- orthorhombic Mo₃TaTi₂ in Cmm2: DFT (PBEsol) theoretical band gap 0.00 eV
- Al6As5Sb in P3m1: PET-OMat-S+D3(BJ) (machine-learned potential) (remark: without LO-TO splitting) top optical phonon 386 cm⁻¹
- monoclinic MoTaGe₂Si₂ in C2/m: DFT (PBEsol) density of states within about 0.2 eV of the Fermi level 0.280 states/eV per atom, shear modulus (Hill average) 149.8 GPa, Young's modulus (Hill average) 354.7 GPa, Drude plasma energy (mean over directions) 4.045 eV, resistivity times mean free path, ρλ (mean over directions) 17.82 10⁻¹⁶ Ω m², Poisson's ratio (Hill average) 0.184
- SnPb5C2 in I-4: r2SCAN+SOC (remark: doubtful: it includes the strain energy of another functional's geometry) energy of formation 0.90 eV per atom
- cubic Mo in Im-3m, ε_biax = +1.6% in the (111) plane: r2SCAN meta-GGA resistivity from phonons at 300 K (in the basal plane) 5.842 μΩ cm, resistivity from phonons at 300 K (along c) 5.787 μΩ cm, electron-phonon coupling constant λ 0.433, electrons' mean free path at 300 K 12.62 nm [measured: unstrained Mo (Im-3m): resistivity = 5.02 μΩ cm (273 K, dc four-probe), resistivity = 5.17 μΩ cm (273 K); unstrained Mo (bcc, Im-3m): electron–phonon coupling constant = 0.41]
- tetragonal PtZnCa₂N in P4/mmm: PET-OMat-S (machine-learned potential) lowest optical phonon at the zone centre (negative if imaginary) 13.95 cm⁻¹
- trigonal CrWTiC₃ in P3m1: r2SCAN+SOC density of states within about 0.2 eV of the Fermi level 0.274 states/eV per atom, largest spin moment on one atom 2.416 μB, largest orbital moment on one atom, in size 0.016 μB
- tetragonal Nb₂ScYO₈ in I-4: r2SCAN meta-GGA (remark: doubtful: the cell and its end members may not have kept one structure) energy of mixing from YNbO4 and ScNbO4 in the I41/a structure 14.36 meV/atom